DFT results

GdBi₃O₄Br₄ (No. 99) by r²SCAN+rVV10 → energy of formation -1.77 eV/atom
CdSbS₂Cl (No. 62) by r²SCAN → volume 23.9 Å³/atom; vs measured: volume 23.80 Å³/atom (293 K, diffraction)